Simulation summary

NaBiSSe [I41md, #109]
functional: DFT (PBE)
V/N: 25.5 A^3/atom

Sn3N4 [P31c, #159]
functional: DFT (PBEsol)
ΘD (elastic): 358.9 K

InGaSSe, two-dimensional crystal, -1% equibiaxial in-plane strain
functional: MS2
computed lowest direct bandgap: 1.752 eV

CoNi3Si8 [Pmmm, #47], ε_[001] = +2.4%, uniaxial
functional: GFN1-xTB (tight binding)
V/N: 14.6 A^3/atom

Ni6BAs2 [P-62m, #189]
functional: DFT (PBEsol)
formation energy: -0.33 eV atom⁻¹

alpha-CsPbI3 [Pm-3m]
functional: SevenNet-l3i5 (machine-learned potential)
V/N: 52.0 A^3/atom
observed: CsPbI3 (Pnma): volume = 47.46 Å³/atom (295 K, diffraction)

W3S5Se, two-dimensional crystal, uniaxial ε = +2.25% along the shortest lattice translation
functional: GLLB-SC
harmonic mean of the directional hole effective masses: 1.863 m_0

CsKF2 [P4/mmm]
functional: DFT (PBEsol)
formation energy: -2.63 eV atom⁻¹

Li2CuFeF7 [Imma, #74]
functional: r2SCAN meta-GGA
net spin moment: 0.36 μ_B/atom

CoPt2Si6 [I4/mmm]
functional: DFT (PBE)
formation energy: -0.44 eV atom⁻¹

WCr3O8 [Pm, #6], -0.5% (001) biaxial strain
functional: MACE-MPA-0 (machine-learned potential)
strain energy: 0.332 meV per atom
direction-averaged in-plane stress σip (positive for tension): -0.920 GPa

RhPt [P4/mmm, #123], -0.8% (110) biaxial strain
functional: DFT (PBEsol)
a: 2.724 Å
lattice constant c: 3.812 Å
density: 17.50 g cm⁻³
average nearest-neighbour interatomic distance: 2.698 Å
shortest Rh nearest-neighbour distance: 2.698 Å
longest Rh bond length in the first coordination shell: 2.724 Å

Ba2BiTaO6 [R-3, #148]
functional: HSE06@PBE
computed energy gap: 3.77 eV
observed: Ba2BiTaO6 (R-3): band gap = 3.2 eV (film, 40 nm, optical absorption)

SnGe11 [P3m1, #156]
functional: RPBE
formation energy: 0.04 eV atom⁻¹

Cu2InAlO4 [P2/m, #10], -0.8% (001) biaxial strain
functional: MACE-MPA-0 (machine-learned potential)
V/N: 12.1 A^3/atom

romarchite (SnO), -2.25% (001) biaxial strain
functional: r²SCAN+rVV10
computed energy gap: 0.00 eV
observed: unstrained SnO (P4/nmm): band gap = 0.7 eV (indirect, optical absorption)

Al3P2Sb [P3m1]
functional: DFT-LDA
G_VRH: 39.25 GPa
Young's modulus E in the Hill approximation: 100.1 GPa
elastic constant C11: 133.5 GPa
elastic constant C12: 46.87 GPa
elastic constant C13: 40.19 GPa
elastic constant C33: 147.9 GPa

Hf2Pd [I4/mmm, #139]
functional: DFT (PBEsol)
G_VRH: 61.76 GPa
Young's modulus E in the Hill approximation: 162.9 GPa
elastic constant C11: 239.1 GPa
elastic constant C12: 101.2 GPa
elastic constant C13: 125.5 GPa
elastic constant C33: 175.9 GPa

ordered PbTe0.5S2.5 [C2/c, #15]
functional: DFT (PBEsol)
harmonic mean of the directional hole effective masses: 0.415 m_0

L12 Fe3Ga, -1.5% (001) biaxial strain
functional: DFT (PBEsol)
computed energy gap: 0.00 eV

InAl2GaSe6, two-dimensional crystal, +2.4% equibiaxial in-plane strain
functional: DFT (PBE)
remark: doubtful
VBM depth below vacuum: 5.97 eV

MoV3Se8 [C2/m, #12]
functional: TPSS
net spin moment: 0.40 μ_B/atom

2H-MoTe2, +3.6% strain along the [1-100] axis, no transverse cell relaxation
functional: vdW-DF-cx
computed energy gap: 0.59 eV
observed: unstrained MoTe2 (2H hexagonal, P63/mmc): band gap = 0.83 eV

ordered AlP0.8As0.2 [I-4, #82]
functional: PET-OMat-S (machine-learned potential)
bulk modulus B: 80 GPa

GeYSbS4 [I-4m2, #119]
functional: DFT-LDA
remark: doubtful: it includes the strain energy of another functional's geometry
formation energy: -0.93 eV atom⁻¹

ordered AlAs0.75P0.25 [P-43m, #215]
functional: GFN1-xTB (tight binding)
bulk modulus B: 68 GPa

AlN [Fm-3m]
functional: r2SCAN meta-GGA
computed energy gap: 5.55 eV
observed: AlN (wurtzite, P63mc): band gap = 6.2 eV (300 K, direct)

MgLa2P2Te [P-6m2, #187]
functional: DFT (PBE)
formation energy: -1.07 eV atom⁻¹

CsCl-type RuAl
functional: r2SCAN meta-GGA
remark: without LO-TO splitting
highest Γ-point phonon frequency: 325 1/cm

VOCl, two-dimensional crystal
functional: optB86b-vdW
work function φ: 5.38 eV

ZrSn3S8 [R-3m, #166]
functional: r2SCAN meta-GGA
lowest zone-center optical phonon frequency (negative if imaginary): 25.61 1/cm

ZnGa2 [P4/mmm, #123]
functional: PET-OMat-S (machine-learned potential)
lowest zone-center optical phonon frequency (negative if imaginary): 20.13 1/cm